compound; symmetry; case; theory; remark; result; experimental value
Zn2WO4; C2/c; -; r2SCAN+U; -; "high-frequency relative permittivity 6.33; min ω_opt(Γ) 72 cm⁻¹; frequency of the highest optical mode at the Γ point (LO–TO splitting included) 878 cm⁻¹"; -
Ti₄ZnGa₁₁; No. 99; -; r2SCAN; -; volume per atom 15.3 Å³/atom; -
Zn3N2; Ia-3; (111) surface; r2SCAN; -; γ_surf 0.86 J/m2; -
pyrite-type MgSe2; Pa-3; -; r2SCAN+rVV10; -; "density ρ 4.53 g/cm³; decomposition energy (negative if stable) -22 meV/atom; atomisation energy per atom 3.41 eV per atom"; -
Hf₃V₃N(311) surface; No. 227; -; r2SCAN+rVV10; -; γ_surf 2.68 J/m2; -
Zn₃P₂S₈; No. 5; -; r2SCAN; -; "G-modulus 12 GPa; E 31 GPa"; -
SrRh₂Ga₂; No. 70; -; r2SCAN; -; "density ρ 7.06 g/cm³; decomposition energy (negative if stable) -54 meV/atom; atomisation energy per atom 4.44 eV per atom; density of states at the Fermi energy 0.02 per eV per atom"; -
AcTe₂S; No. 63; -; r2SCAN; -; incompressibility 37 GPa; -
Mg₂In₂Te₅; No. 164; -; HSE06; -; theoretical band-gap energy 1.08 eV; -
La₈P₄S₃; No. 166; -; r2SCAN+rVV10; -; magnetization M 0.00 μB per atom; -
L12 Cu₃Ag; No. 221; -; RPBE; on (111); "C_dl (RPBE) 18.1 μF/cm²; potential of zero charge (RPBE) -0.29 V"; -
Zr₃Te₂S₄; No. 156; -; r2SCAN; -; "G-modulus 16 GPa; E 39 GPa"; -
Ca₂Sn₃O₈; No. 12; -; r2SCAN+rVV10; -; "G-modulus 52 GPa; E 136 GPa"; -
tetragonal NaAlH₄; -; -; r2SCAN+rVV10; -; volume per atom 11.1 Å³/atom; volume 11.92 Å³/atom (diffraction)
Pd₃Se₂(101̄1) surface; No. 155; -; RPBE; -; "ΔE_H (RPBE) 0.31 eV; ΔE_OH* (RPBE) 1.12 eV; RPBE adsorption energy of H relative to that of OH -0.82 eV"; -
MgCd₂₄Be₅Se₃₀; No. 5; -; HSEsol; -; formation energy per atom -0.77 eV per atom; -
Na₂In₂SiS₆; No. 9; -; HSE06; -; theoretical band-gap energy 3.48 eV; band gap 3.27 eV (monoclinic)
HfCd8Sn4Ge3P16; I-4; -; r2SCANh; -; volume per atom 24.2 Å³/atom; -
TbNi₂Ge₂; No. 139; face: (0 0 1); r2SCAN; -; "(001) surface energy (lowest-energy termination) 1.21 J/m2; work function of the most stable (001) termination 4.48 eV"; -
In4Se3S2; P21/m; -; HSEsol; -; formation energy per atom -0.59 eV per atom; -
β-Li₃BN₂; -; -; HSE06; -; theoretical band-gap energy 4.74 eV; -
YZrRh₂; No. 225; -; r2SCAN; -; volume per atom 18.7 Å³/atom; -
LaGaTeO₆(101̄0) surface; No. 163; -; r2SCAN; -; γ_surf 1.10 J/m2; -
TiTa₄W₃(001) surface; No. 47; -; PBEsol; -; γ_surf 2.80 J/m2; -
La₃Ac; No. 139; -; r2SCAN; -; formation energy per atom 0.02 eV per atom; -
MgTa₂O₆; No. 150; -; r2SCAN; -; incompressibility 208 GPa; MgTa2O6 (P42/mnm): bulk modulus 205.8 GPa (powder, high-pressure synchrotron X-ray diffraction)
Sm16YbZn7Sb32; I-42m; -; r2SCAN+rVV10; "4f moments left out; the magnetic order is undecided"; "max. atomic moment 0.35 Bohr magnetons; μ_0M 0.00 T; absolute value of the spin polarization at E_F 0.00 %"; -
CuCd₂GaTe₄; No. 31; -; r2SCAN+rVV10; -; volume per atom 30.6 Å³/atom; -
YTa₇O₁₉; No. 188; -; r2SCAN; -; volume per atom 12.3 Å³/atom; -
Ca₂NiPtP₂; No. 26; -; HSE06; -; theoretical minimum direct band gap 0.48 eV; -
Ni₈Si₂P(201̄) surface; No. 12; NM calculation; r2SCAN; -; work function 4.92 eV; -
CaAlB₄; No. 65; -; r2SCAN; -; "density ρ 3.00 g/cm³; decomposition energy (negative if stable) 84 meV/atom; atomisation energy per atom 5.42 eV per atom; density of states at the Fermi energy 0.10 per eV per atom"; -